First-principles data

AgB in P63/mmc; r²SCAN+rVV10; cell volume per atom 12.7 Å³ per atom
Ta9Re4Co in P6_3/mmc, No. 194; GGA-PBE; cell volume per atom 17.3 Å³ per atom
LaAlO3 in Imma, -2% biaxial strain in the (001) plane; GGA-PBEsol; cell volume per atom 10.5 Å³ per atom; vs observed: unstrained LaAlO3 (Pm-3m): volume 11.08 Å³/atom (diffraction)
HfGeO4 in P-4m2, No. 115; r²SCAN; cell volume per atom 10.5 Å³ per atom; vs observed: HfGeO4 (I41/a): volume 10.34 Å³/atom (diffraction)
CuZnO2 in P3m1; SevenNet-l3i5 (machine-learned potential); cell volume per atom 12.1 Å³ per atom
Mo6GaSb in Pm-3, No. 200; GGA-PBE; cell volume per atom 16.0 Å³ per atom
GeSi5 in P3m1, -1% biaxial strain in the (0001) plane; GGA-PBE; cell volume per atom 20.7 Å³ per atom
AgYS2 in R-3m, No. 166; GGA-PBE; cell volume per atom 21.6 Å³ per atom